## BaO6Br2 [C2/c]
PBE0 results
atomic volume: 18.8 A^3/atom
measured: volume 17.99 Å³/atom (diffraction)

## rutile vanadium(IV) oxide
HSE12 results
net spin moment: 0.33 μB/atom

## lutetium(III) fluoride [Pm3̄m], -1.2% [001] uniaxial strain
r²SCAN+D4 results
atomic volume: 19.3 A^3/atom

## O₆Os₂Sr [P6₃/mcm]
N12 results
E_f: -1.38 eV per atom

## MgS [P3m1]
HISS+SOC results
effective mass of electrons: 0.28 m₀

## GeMnSc [P4/nmm]
SevenNet-l3i5 (machine-learned potential) results
atomic volume: 16.9 A^3/atom

## AlB2-type chromium diboride, -1% [0001] uniaxial strain
rVV10 results
net spin moment: 0.00 μB/atom

## In2S3 [R-3c], +0.5% uniaxial strain along [11-20]
PET-OMAD-S (machine-learned potential) results
strain energy: 0.131 meV/atom
σ (uniaxial, tension positive): 0.383 GPa

## CuPtSr₂ [P6₃/mmc], (0001) biaxial strain, ε = -3%
DFT-HSE06 results
calculated Eg: 0.00 eV

## C₁₄H₂₄Si₂ [C2/m]
PET-MAD-S 1.6+D3(BJ) (machine-learned potential) results
E_f: -0.11 eV per atom

## AsCoPd [P4/nmm]
r²SCAN+rVV10 results
reflectance R at λ = 589 nm: 49.82 %
n at 589 nm: 3.213
k at 589 nm: 2.804
n at 193 nm: 1.969
k at 193 nm: 1.786

## Br₄Cl₂Cs₂S [I4/mmm]
DFT-HSE06 results
calculated Eg: 2.58 eV

## MgNOSc [Pbcm], under 4.5 GPa
DFT-PBEsol results
effective mass of electrons: 0.60 m₀

## BiCa₂CdP [Cmc2₁], -2.25% [100] uniaxial strain
DFT-HSE06 results
longest center-to-vertex distance in the Cd coordination polyhedron: 2.855 angstrom
mean transverse strain ε_trans: 0.630 %

## AlAsInP [P3m1], +3% [11̄00] uniaxial strain
DFT-r2SCAN results
atomic volume: 24.6 A^3/atom

## AuF₆GaNa₂ [C2/m]
DFT-HSE06 results
effective mass of electrons: 0.78 m₀

## PdGeS4 [P2/m]
optPBE-vdW results
remark: doubtful: it includes the strain energy of another functional's geometry
E_f: -0.34 eV per atom

## Cu₂MnPt [P4/mmm], under 5 GPa
vdW-DF results
density of states N(E) averaged over approximately EF ± 0.2 eV: 0.341 states/eV per atom
average Fermi velocity: 5.046 10⁵ m/s
near-EF spin polarization: -39.01 %
highest spin moment of any atom: 3.931 μ_B

## La2TaNbO8 [C2], +1.6% biaxial strain in the (100) plane
DFT-PBEsol results
calculated Eg: 3.69 eV

## C₂₀H₁₂F₂N₄O₄ [Cc]
HSE06+D3(BJ) results
remark: doubtful: the cells may differ in a second way, such as a distortion that only some of them made, so their differences needn't come from the stated change
calculated Eg: 2.29 eV

## dibromogermane [C2/m]
r²SCAN+rVV10 results
remark: doubtful
directionally averaged hole effective mass (harmonic mean): 1.630 m₀

## zinc-blende cadmium monosulfide [F4̄3m], shear strain of +2.25% between the [110] and [001] directions
TASK results
effective mass of electrons: 0.21 m₀
measured: unstrained CdS (phase not stated): electron mass 0.21 m_e (weighted average over directions)

## CeFN [R3̄m]
DFT-HSE06 results
atomic volume: 14.2 A^3/atom

## MoV₁₁ [Immm]
SOGGA11 results
atomic volume: 14.3 A^3/atom

## Hf₂S₆V [R3̄], (0001) biaxial strain, ε = +3%
DFT (LDA) results
density of states N(E) averaged over approximately EF ± 0.2 eV: 0.560 states/eV per atom
near-EF spin polarization: 93.78 %
highest spin moment of any atom: 1.044 μ_B

## CoPt12Pd3 [P4/mmm]
DFT-r2SCAN results
net spin moment: 0.33 μB/atom

## FePdSe₄ [P2₁/c]
r²SCAN+rVV10 results
density of states N(E) averaged over approximately EF ± 0.4 eV: 0.621 states/eV per atom

## LaAuAl [C2/m]
DFT-r2SCAN results
mean distance between the gold site and the 7 closest atoms: 2.954 angstrom

## BaP₂Pd [Cmcm]
DFT-HSE06 results
E_f: -0.86 eV per atom

## AlNbO₆Pb₂ [Fm3̄m]
DFT-PBEsol results
C44: 108.1 GPa
ν_VRH: 0.280
polycrystalline P-wave velocity: 5.983 km s⁻¹
transverse wave speed cT in a polycrystalline solid: 3.307 km s⁻¹
θD from the mean sound velocity: 479.7 K

## InSSc₂ [P6₃/mmc]
DFT-r2SCAN results
C33: 144.2 GPa
C44: 64.13 GPa
ν_VRH: 0.242
polycrystalline P-wave velocity: 5.646 km s⁻¹
transverse wave speed cT in a polycrystalline solid: 3.292 km s⁻¹
θD from the mean sound velocity: 393.9 K

## iron germanium telluride [P6₃/mmc]
r²SCAN+rVV10 results
C13: 9.73 GPa
C33: 46.97 GPa
C44: 12.52 GPa
highest spin moment of any atom: 2.806 μ_B
ν_VRH: 0.295
measured: ordered moment 1.625 μB (for Fe, saturation moment per Fe at 0 K)